Computed values

1. Ga₂RuLa in Cmcm: r2SCAN+rVV10 average volume per atom 19.7 Å³ per atom
2. CaLaN in P4/nmm: r2SCAN meta-GGA average volume per atom 24.9 Å³ per atom
3. NbPbTe₆ in C2/m: r2SCAN+rVV10 average volume per atom 31.2 Å³ per atom
4. Bi₁₃O₂₀ in P23: r2SCAN+rVV10 average volume per atom 16.2 Å³ per atom; vs measured: Bi13O20 (I23): volume = 16.32 Å³/atom (diffraction)
5. rock-salt ZrN, spin-restricted: r2SCAN+rVV10 average volume per atom 12.0 Å³ per atom; vs measured: ZrN (Fm-3m): volume = 11.99 Å³/atom (diffraction)
6. ScMg₂SbO₆ in R3: r2SCAN+rVV10 average volume per atom 10.9 Å³ per atom
7. Pt₄Sc₃Li in Im3̄m: r2SCAN+rVV10 average volume per atom 16.5 Å³ per atom
8. RuV₂Ti₂ in I4/mmm: OFR2 average volume per atom 14.2 Å³ per atom